First-principles data

revTPSS gives tetragonal Mg2ZrSnO6 (No. 87) a calculated electronic band gap of 2.23 eV.
GW (G0W0@PBE) gives In4TeSeS2 (P3m1) a calculated electronic band gap of 0.78 eV.
HSEsol gives monoclinic La3YO6 (No. 8) a calculated electronic band gap of 5.34 eV.
r2SCAN meta-GGA predicts that Ruddlesden-Popper Sr2SnO4 (No. 139) (+1.6% equibiaxial strain in (110)) has a calculated electronic band gap of 3.34 eV. When unstrained Sr2SnO4 (Cmce) is measured, the optical gap is 4.6 eV (roughly, at an unstated temperature, by optical absorption).
HSE06 hybrid DFT gives tetragonal CaPb2Ti3O9 (No. 99) a calculated electronic band gap of 3.02 eV.
HSE06@PBE gives Mg3ZnCd2S3Se3 (Cm) a calculated electronic band gap of 2.65 eV.
PBEsol0 gives monoclinic SnGe3S2Se2 (No. 6) (uniaxial [010] strain of +2.4%, laterally clamped) a calculated electronic band gap of 2.13 eV.
r2SCAN meta-GGA gives B1 SrTe a calculated electronic band gap of 2.19 eV. Experiment gives it a smallest direct gap of 3.6 eV (optical spectroscopy).